Simulation summary

crystal	space group	system	theory	result	lab value
Ag₆GaAlF₁₂	#166	-	PET-MAD-S 1.6 (machine-learned potential)	lowest optical phonon frequency at Γ (imaginary shown as negative) -132.5 cm^-1	-
ZrVSiGe	#25	-	DFT (PBEsol)	largest Ge–ligand distance in the first coordination shell 3.093 Å	-
Hf3ZrO8	P-4m2	-2% biaxial strain in the (100) plane	PET-MAD-S 1.6 (machine-learned potential)	strain energy Es 9.004 meV/atom; half-trace of the in-plane stress tensor (compression negative) -6.779 GPa	-
Nb₂O₅	#55	-	PBE+D3(BJ)	cell parameter a 5.559 Å; b 11.96 Å; lattice constant c 3.526 Å; mass density 3.765 g/cm^3; ⟨dNN⟩ 1.853 Å; minimum distance from Nb to any other atom 1.799 Å	Nb2O5 (phase not stated): density = 4.6 g/cm³ (given as specific gravity)
Al4AsSb3	R3m	-	DFT-LDA	ΔEf -0.24 eV/atom	-
CaMgZr2P4	P4/mmm	-	DFT (PBE)	lowest optical phonon frequency at Γ (imaginary shown as negative) 67.75 cm^-1	-
Rb₂LiCrF₆	#225	-	PBE+U	cell parameter a 8.337 Å	-
TiZn₂	#139	-	PET-OMat-S (machine-learned potential)	average volume per atom 15.2 Å^3/atom	TiZn2 (P63/mmc): volume = 15.19 Å³/atom (diffraction)
SnPtS₄	#12	uniaxial strain ε = +3% along [001]	PBE+D3(BJ)	cell parameter a 12.91 Å; b 3.587 Å; lattice constant c 12.82 Å; mass density 5.832 g/cm^3; ⟨dNN⟩ 2.459 Å; minimum first-shell distance around Sn 2.571 Å	-
HgZnSTe	#160	-	Stillinger-Weber (force field)	lowest optical phonon frequency at Γ (imaginary shown as negative) 60.01 cm^-1	-
MoSn₂Se₆	#12	cell parameters taken from MoSn₂S₆	rev-vdW-DF2	electronic density of states near the Fermi level (within about 0.2 eV) 0.499 states/eV per atom; spin polarization ratio near the Fermi energy 12.06 %; largest atomic spin magnetic moment 0.356 μB	-
CuI₂	-	free-standing 2D crystal	r2SCAN meta-GGA	electronic density of states near the Fermi level (within about 0.2 eV) 0.816 states/eV per atom	-